First-principles data

DFT-PBEsol gives Co5CuSe8 (F-43m) a V/N of 16.7 Å³/atom.
DFT-PBE gives CsTlTiBr6 (P3m1) a V/N of 36.9 Å³/atom.
SevenNet-l3i5+D3(BJ) (machine-learned potential) predicts that TiBaO3 (C222_1) has a V/N of 13.4 Å³/atom. Measurements on TiBaO3 (R3m) find a volume of 12.84 Å³/atom (diffraction).
PET-MAD-S 1.6 (machine-learned potential) gives TaNbCN (P3m1) (+1.2% biaxial strain in the (0001) plane) a V/N of 11.1 Å³/atom.
PET-OMat-S (machine-learned potential) predicts that SiC (P3m1) has a V/N of 10.9 Å³/atom. In the lab, SiC (24-layer polytype, R3m) shows a volume of 10.37 Å³/atom (diffraction).
GFN1-xTB (tight binding) gives CuPt-ordered Ga0.5Al0.5As (R3m) a V/N of 22.8 Å³/atom.
SevenNet-l3i5 (machine-learned potential) predicts that GaLiSe2 (R3m) has a V/N of 24.3 Å³/atom. Experimentally, GaLiSe2 (Pna21) has a volume of 22.98 Å³/atom (diffraction).
DFT-PBE gives InGaCu2S4 (I-4) a V/N of 20.5 Å³/atom.
DFT-r2SCAN gives ScAuTe2 (P-3m1) a V/N of 26.0 Å³/atom.
rev-vdW-DF2 gives Cu2PBr (P-6m2) a V/N of 20.7 Å³/atom.
DFT-PBE predicts that NiRuHf2 (Cmmm) has a V/N of 16.6 Å³/atom.
PET-MAD-S 1.6 (machine-learned potential) gives hexagonal WC (P-6m2) (at 4 GPa) a V/N of 10.4 Å³/atom. In experiments on WC (P-6m2) at ambient pressure, the volume is 10.32 Å³/atom (diffraction).
PET-MAD-S 1.6 (machine-learned potential) predicts that SiO2 (I41/amd) has a V/N of 8.5 Å³/atom. When SiO2 (P3221) is measured, the volume is 12.55 Å³/atom (diffraction).
DFT-PBEsol predicts that hexagonal NiMg2 (+0.5% biaxial strain in the (11-20) plane) has a V/N of 16.7 Å³/atom. Measurements on unstrained NiMg2 (P6222) find a volume of 17.17 Å³/atom (diffraction).
SevenNet-l3i5 (machine-learned potential) gives ZnMnOS (P3m1) (-2.25% uniaxial strain along [0001]) a V/N of 16.8 Å³/atom.
DFT-PBE gives GaIn3P3As (Imm2) (Imm2 order with 42% unlike pairs) a V/N of 25.8 Å³/atom.
GFN1-xTB (tight binding) gives NbWS3Se (Cm) a V/N of 16.6 Å³/atom.
MACE-MPA-0+D3(BJ) (machine-learned potential) predicts that AlGa2SbAs2 (Imm2) has a V/N of 24.7 Å³/atom.
PET-OMAD-S (machine-learned potential) predicts that Hg2Cd4SSe5 (P3m1) (+0.8% biaxial strain in the (11-20) plane) has a V/N of 28.0 Å³/atom.
MACE-MPA-0 (machine-learned potential) gives Cd6TeS3Se2 (Cm) (+0.5% biaxial strain in the (001) plane) a V/N of 29.3 Å³/atom.
DFT-r2SCAN gives In2GaP3 (P3m1) a V/N of 23.9 Å³/atom.
DFT-PBEsol predicts that Ti2TaHfSi4 (Pmmm) (at 12 GPa) has a V/N of 14.1 Å³/atom.
DFT-PBEsol gives Zr5W3Si6Ge2 (Pmm2) a V/N of 16.8 Å³/atom.
DFT (LDA) predicts that Ti3WO8 (C2/m) (remark: doubtful) has a V/N of 10.3 Å³/atom.
DFT-PBE gives GdNbO4 (Cmmm) a V/N of 13.9 Å³/atom.
PET-OMat-S (machine-learned potential) gives Li6NBi (P-6m2) a V/N of 15.4 Å³/atom.
DFT (LDA) gives 1T-SnSe2 a V/N of 24.5 Å³/atom. In experiments on it, the volume is 25.74 Å³/atom (diffraction).
SevenNet-0 (machine-learned potential) gives L10 PtFe (P4/mmm) (+0.8% biaxial strain in the (001) plane) a V/N of 14.2 Å³/atom. Measurements on unstrained PtFe (P4/mmm) find a volume of 13.70 Å³/atom (diffraction).
DFT-PBEsol predicts that Al2GaInP4 (P3m1) has a V/N of 21.5 Å³/atom.
DFT-r2SCAN predicts that scheelite-type ReAgO4 (+3.6% biaxial strain in the (100) plane) has a V/N of 14.3 Å³/atom. In experiments on unstrained ReAgO4 (I41/a), the volume is 14.18 Å³/atom (297 K, diffraction).
PET-MAD-S 1.6 (machine-learned potential) gives MgS (P6_3mc) a V/N of 22.7 Å³/atom. When MgS (Fm-3m) is measured, the volume is 17.61 Å³/atom (diffraction).
PET-OMat-S (machine-learned potential) gives FeNi (P4/nmm) (+1% biaxial strain in the (110) plane) a V/N of 11.2 Å³/atom. In the lab, unstrained FeNi (P4/mmm) shows a volume of 11.49 Å³/atom (diffraction).